Computed values

The (001) surface of BiPdSb [P-1, no. 2] (6.3 Å thick) was studied in AM05, where its density of states N(E) averaged over approximately EF ± 0.2 eV equals 0.530 states/eV per atom.
A neutral Ta vacancy in TaNbC2 [P-3m1] (32-atom cell) was studied in DFT-PBEsol, where its average outward breathing displacement of the defect's nearest neighbours equals 0.075 Å and its largest host-atom relaxation distance equals 0.161 Å.
The (100) surface of CdBaPF [P4/nmm, no. 129] (10.9 Å thick) was studied in PBE+D3(BJ), where its ionisation energy equals 3.62 eV.
HgCd2SeTe2 [P3m1, no. 156] was studied in DFT-PBEsol, where its lattice parameter along the a axis equals 4.508 Å, its lattice parameter c equals 11.01 Å, its crystal density equals 6.508 g/cc, its mean NN distance equals 2.727 Å and its minimum interatomic distance equals 2.641 Å.
Within DFT-PBE, a neutral vacancy on the lead sublattice in SnPbSTe [R3m, no. 160] (28-atom supercell, referenced to the pure elements) (remark: doubtful: it includes the strain energy of another functional's geometry) is found to have a formation energy of 0.72 eV.
Within DFT (r2SCAN), the (11-20) surface of Zn2ScTe3H [P-6m2, no. 187] (3.9 Å thick) is found to have an ionisation energy of 5.85 eV.
Within DFT-PBE, CuAu-ordered Al0.5Ga0.5N is found to have a mean clamped-ion dielectric constant of 5.226. Measurements on Al0.5Ga0.5N (alloy, P63mc) find an electronic permittivity of 4.4 (film, in the basal plane, infrared ellipsometry).
Cs substituting for K in elpasolite Rb2KGaF6 [Fm-3m] (1 in 4) was studied in MACE-MPA-0 (machine-learned potential), where its energy of substitution equals 1.00 eV.
The (001) surface of rocksalt PbSe [Fm-3m, no. 225] (12.2 Å thick) was studied in DFT-PBE (remark: doubtful: it includes the strain energy of another functional's geometry), where its surface energy equals 0.23 J/m2.
Within RPBE, neutral antimony on the gallium site (site 3 of 6) in AlGa6As6Sb [P1, no. 1] (28-atom supercell, referenced to the pure elements) (remark: doubtful: it includes the strain energy of another functional's geometry) is found to have a formation energy of 2.92 eV.
The (11-20) surface of Al2CS [R3m, no. 160] (10.4 Å thick) was studied in DFT-PBE, where its surface energy equals 1.15 J/m2.
Within DFT-PBEsol, the (100) surface of monoclinic NaN3 (17.7 Å thick) is found to have a surface energy of 0.15 J/m2.
A nanosheet of GeBiSbTe4 [R3m, no. 160] (1 ML) was studied in DFT (LDA), where its electron affinity (EA) equals 4.33 eV.
Within PET-OMat-S (machine-learned potential), the (100) surface of Sc2Ni2Sn [P4/mbm] (10.5 Å film) is found to have a surface energy of 1.32 J/m2.
The (11-20) surface of rhombohedral CsGeCl3 [R3m] (7.7 Å film) was studied in DFT-PBEsol (remark: doubtful: it includes the strain energy of another functional's geometry), where its surface energy equals 0.08 J/m2.
NbAlO4 [Cmc21, no. 36] was studied in r2SCAN+rVV10 (remark: doubtful), where its direction-averaged hole mass mh (harmonic mean) equals 1.343 mₑ.
An antimony-for-tellurium substitution (site 2 of 4) in monoclinic MoTe2 (6.25% Sb doping) was studied in PBE+D3(BJ), where its lattice parameter along the a axis equals 6.331 Å, its cell parameter along the b axis equals 3.465 Å, its lattice parameter c equals 13.16 Å, its average nearest-neighbor distance at the 3-coordinate dopant site equals 2.743 Å and its relative change in volume per atom equals -0.834 %.
Within SCAN, RuZrP [P31m, no. 157] is found to have a density of states N(E) averaged over approximately EF ± 0.4 eV of 0.473 states/eV per atom.
InGaAl2O6 [Cm] was studied in DFT-PBE, where its me* equals 0.29 mₑ.
Within SevenNet-0 (machine-learned potential), cuprite-type Ag2O is found to have a V/N of 18.9 Å³/atom. Measurements on it find a volume of 17.50 Å³/atom (diffraction).
A tin-for-niobium substitution in VNbO5 [Cm, no. 8] (1 out of 4) was studied in DFT-PBEsol (remark: doubtful), where its total spin moment ms of the cell equals 0.334 Bohr magnetons and its maximum site-projected spin moment equals 0.050 Bohr magnetons.
Neutral copper on the sulfur site (next to 1 Al and 3 Cr) in Cr4AlCuS8 [I-4m2, no. 119] (periodic cell with 28 atoms) was studied in DFT-PBE, where its average outward breathing displacement of the defect's nearest neighbours equals 0.076 Å and its largest host-atom relaxation distance equals 0.125 Å.
MgSiO3 [C2/m, no. 12] was studied in DFT-PBE, where its E_form equals -2.78 eV per atom. Experimentally, MgSiO3 (enstatite, Pbca) has a formation enthalpy of -1550 kJ/mol (298 K).
Within PET-OMAD-S (machine-learned potential), ordered SnGe0.5Si1.5N4 [Pm, no. 6] is found to have a bulk modulus K of 135 GPa.
A neutral Sn vacancy (site 3 of 4) in Sn2GeSi [P3m1] (32-atom cell, from the pure elements) was studied in DFT (r2SCAN), where its formation energy equals 3.05 eV.
Zr substituting for Ti in Ti6Ir7Al16 [Fm-3m] (1 in 6) was studied in LAK, where its density of states N(E) averaged over approximately EF ± 0.4 eV equals 0.437 states/eV per atom.
The (001) surface of MgO (8.5 Å thick) was studied in SCAN, where its electron affinity (EA) equals 1.25 eV. Experiment gives MgO (Fm-3m) an electron affinity of 1.2 eV.
Bi substituting for Mo in NbMoS4 [P-6m2] (1 in 4) was studied in PBE+D3(BJ), where its energy of substitution equals 5.17 eV.
Within DFT-PBEsol, the (100) surface of FeCoB2 [Pmn21] (4.5 Å film) is found to have a mean NN distance of 1.930 Å, a z_max − z_min of the slab's atomic positions of 2.942 Å and a minimum interatomic distance of 1.798 Å.
Within DFT (LDA), the (11-20) surface of ordered Ga0.5Al0.5P [P3m1, no. 156] (5.7 Å thick) is found to have a surface energy of 1.01 J/m2.
ordered W0.25Mo0.75Te0.25SSe0.75 [Pm, no. 6] was studied in LAK (remark: doubtful: it includes the strain energy of another functional's geometry), where its WMo3S5Se3–WMo3Te5Se3 mixing energy (Pm endmembers as reference) equals 0.350 meV per atom.
Within PET-OMAD-S (machine-learned potential), In6As2PSb3 [P31m, no. 157] is found to have a bulk modulus K of 47 GPa.